[WC] cubic Li₃As (Pm3̄n): V/N = 15 A^3/atom; vs expt.: Li3As (P63/mmc): volume 16.27 Å³/atom (diffraction)
[r2SCAN+D3(BJ)-ATM] tetragonal VAgZn₂ (P4/mmm), in the VAgAl₂ lattice: resistivity–mean free path product in the basal plane = 11.88 10⁻¹⁶ Ω m², ρλ figure of merit for c-axis transport = 14.28 10⁻¹⁶ Ω m²
[DFT-r2SCAN] monoclinic ordered Mg₀.₅Cd₀.₅S₀.₂₅Te₀.₇₅ (Cm), (001) biaxial strain, ε = -1.2%: V/N = 31 A^3/atom
[DFT-HSE06] orthorhombic Mo₃Ag (Cmmm): density of states within about 0.2 eV of the Fermi energy = 0.467 states/eV per atom, average Fermi velocity = 7.470 10⁵ m/s
[M06-SX] orthorhombic SnTe (Cmc2₁): calculated VBM–CBM gap = 0.7 eV; vs expt.: SnTe (rock salt): band gap 0.18 eV (300 K, direct)
[DFT-PBEsol] rhombohedral ordered Mg₀.₄Hg₀.₄Zn₀.₂S (R3m), (112̄0) biaxial strain, ε = -0.75%: V/N = 23 A^3/atom
[DFT-r2SCAN] Cd2Hg4STe5 (P3m1), +1.5% uniaxial strain along [1-100], other dimensions held: strain energy per atom = 1.368 meV atom⁻¹, uniaxial tensile stress (negative in compression) = 0.883 GPa
[DFT-HSE06] BaInN (P4/nmm): density of states within about 0.4 eV of the Fermi energy = 0.177 states/eV per atom